Crystal  Symmetry  Case  Method  Remark  Result  experimental value
tetragonal yttrium niobate (YNbO₄)  P-4m2  -  DFT-PBE  -  directionally averaged hole effective mass (harmonic mean) 1.462 m_0  -
orthorhombic Al₂SeS  Pmn2₁  -  SevenNet-0 (machine-learned potential)  -  ΔEf -0.7 eV per atom  -
rhombohedral Al₂Sc₅N₇  R-3m  -  DFT-PBE  -  a-axis length 3.119 Å; c 53.15 Å; density 4.193 g/cm³; mean distance to the closest neighbouring atom 2.187 Å; shortest center-to-vertex distance in the Sc coordination polyhedron 2.231 Å; longest Sc bond length in the first coordination shell 2.233 Å  -
elpasolite (dipotassium sodium hexafluoroaluminate)  -  ε_biax = +2% in the (111) plane  DFT-PBEsol  -  volume 14 Å^3/atom  unstrained K2NaAlF6 (Fm-3m): volume 13.36 Å³/atom (diffraction)
HfSiO4  Cmmm  +2.4% biaxial strain in the (001) plane  DFT-HSE06  -  computed minimum direct energy gap 3.290 eV  -
orthorhombic CrReO₄  Immm  -  DFT-PBE  -  longest Cr bond length in the first coordination shell 2.103 Å  -
TiSi2C3  P3m1  +3% uniaxial strain along [0001]  DFT-PBE  -  volume 12 Å^3/atom  -
orthorhombic Al₂Ga₃As₂Sb₃  Imm2  +1.8% shear, axes [001] and [010]  DFT-PBEsol  -  mean distance to the closest neighbouring atom 2.525 Å; shortest center-to-vertex distance in the As coordination polyhedron 2.456 Å; longest As bond length in the first coordination shell 2.516 Å  -
Ca3P2  P-3m1  -  GW (G0W0 from PBE)  -  computed minimum direct energy gap 2.463 eV  -
orthorhombic Hf₃NbO₈  C222  uniaxial strain ε = +0.8% along [100]  DFT-PBEsol  -  a-axis length 5.673 Å; b lattice parameter 10.27 Å; c 5.593 Å; density 7.710 g/cm³; mean distance to the closest neighbouring atom 2.039 Å; shortest center-to-vertex distance in the Hf coordination polyhedron 2.046 Å  -
orthorhombic CoRu  Cmmm  -  MACE-MPA-0 (machine-learned potential)  -  ΔEf 0.4 eV per atom  -
gamma-Ge3N4  Fd-3m  -  PET-OMat-S (machine-learned potential)  -  total-energy difference E − E_P31c 113.3 meV atom⁻¹  -
monoclinic Pt₂Ir₂GeSi₃  Pm  ε_biax = +1% in the (001) plane  DFT-r2SCAN  -  D(E) averaged from about 0.2 eV below to about 0.2 eV above EF 0.138 states/eV per atom; E_strain 3.186 meV atom⁻¹; average in-plane normal stress (+ tensile, − compressive) 3.392 GPa  -
trigonal Zn₂MgO₃  P3m1  ε_biax = -1% in the (0001) plane  rigid-ion Morse (force field)  without LO-TO splitting  maximum zone-center phonon frequency (no LO-TO splitting) 706 cm⁻¹  -
Cs3Bi  Fm-3m  -  SCAN  -  volume 51 Å^3/atom  -
trigonal Ti₂Ta₂VZrC₆  P3m1  -  rSCAN  -  D(E) averaged from about 0.4 eV below to about 0.4 eV above EF 0.291 states/eV per atom  -